First-principles data

Compound; Symmetry; System; Method; Remark; Result; experiment
diamond (C); -; at 20 GPa; DFT (PBEsol); -; atomic volume 5.4 A^3/atom; C (Fd-3m) at ambient pressure: volume 5.67 Å³/atom (313 K, diffraction)
Ga₂AlAs₃; Imm2, #44; -; DFT (PBEsol); -; atomic volume 22.8 A^3/atom; -
rhombohedral LaOF; -; -; DFT (PBEsol); -; "D_calc 6.183 g/cm3; mean nearest-neighbor separation 2.442 Å; lattice constant a 4.016 Å; unit-cell parameter c 20.07 Å; ⟨d⟩ from the La site to its 8 NNs 2.482 Å"; "a = 4.051, c = 20.21 Å (rhombohedral, hexagonal axes); LaOF (CaF2 type, Fm-3m): density 6 g/cm³ (X-ray density from lattice constants, X-ray diffraction)"
antifluorite Na₂Se; -; at 1 GPa; vdW-DF; doubtful; directionally averaged hole effective mass (harmonic mean) 0.843 mₑ; -
Li₂CN₂; I4/mmm, #139; -; PW91; -; atomic volume 11.9 A^3/atom; volume 11.78 Å³/atom (diffraction)
antifluorite Li₂Se; -; +1% (001) biaxial strain; GLLB-SC; -; directionally averaged hole effective mass (harmonic mean) 0.675 mₑ; -
Ag₂ZnGe; F4̄3m, #216; lattice parameters set to Li₂ZnGe values; LDA (VWN); -; "mean density of states in a window of roughly ±0.2 eV centred on E_F 0.401 states/eV per atom; avg. Fermi velocity v_F 7.334 10⁵ m/s"; -
Pb₃SiO₈; Immm, #71; -; r2SCAN meta-GGA; -; "D_calc 8.659 g/cm3; mean nearest-neighbor separation 1.940 Å; lattice constant a 6.444 Å; unit cell dimension b 6.774 Å; unit-cell parameter c 6.833 Å; avg. distance from Pb to its 6 NNs 2.167 Å"; -
Rb; Im3̄m, #229; -; r2SCAN meta-GGA; -; "electron-phonon mass enhancement parameter λ 0.097; 300 K electron mean free path 53.57 nm"; -
c-BN; -; at 5 GPa; DFT (PBEsol); -; "Hill shear modulus 398.2 GPa; Hill-averaged Young's modulus 899.8 GPa; c11 815.7 GPa; c12 199.7 GPa; c44 472.9 GPa"; "BN (F-43m) at ambient pressure: C44 480 GPa; BN (cubic (c-BN), F-43m) at ambient pressure: C12 190 GPa; BN (cubic, F-43m) at ambient pressure: shear modulus 409 GPa, Young's modulus 850 GPa (polycrystal, bulk, 100 nm indent depth, nanoindentation), C11 820 GPa (298 K)"
TaTiMoP3; P3m1; -; r2SCAN meta-GGA; -; "c33 390.6 GPa; c44 174.9 GPa; Drude ħω_p (rms average over x, y and z) 2.048 eV; Drude ħω_p (ab-plane component) 1.934 eV; intraband plasma frequency ω_p (E ∥ c) 2.259 eV; product of resistivity and electron mean free path, averaged over directions 30.29 10⁻¹⁶ Ω m²"; -
NiAs-type SnCu; -; -1.2% (0001) biaxial strain; DFT (PBEsol); -; "mean density of states in a window of roughly ±0.2 eV centred on E_F 0.313 states/eV per atom; avg. Fermi velocity v_F 11.23 10⁵ m/s; Drude ħω_p (rms average over x, y and z) 8.234 eV; Drude ħω_p (ab-plane component) 8.581 eV; intraband plasma frequency ω_p (E ∥ c) 7.493 eV; product of resistivity and electron mean free path, averaged over directions 8.959 10⁻¹⁶ Ω m²"; -
hcp Y; P63/mmc; -; PET-OMAD-S (machine-learned potential); -; atomic volume 31.3 A^3/atom; volume 33.79 Å³/atom (diffraction)
diamond-cubic Ge; Fd3̄m, #227; +0.75% (001) biaxial strain; MACE-MPA-0 (machine-learned potential); -; atomic volume 23.6 A^3/atom; unstrained Ge (Fd-3m): volume 22.63 Å³/atom (diffraction)
TiWC; R3m; -; DFT (PBEsol); doubtful: the cell is unstable against strain in DFT; "c11 370.6 GPa; c12 152.6 GPa; c13 178.2 GPa; c33 360.9 GPa; c44 -55.61 GPa"; -
LaCuSi; P6₃/mmc, #194; -; DFT (PBE); -; atomic volume 21.6 A^3/atom; volume 21.41 Å³/atom (diffraction)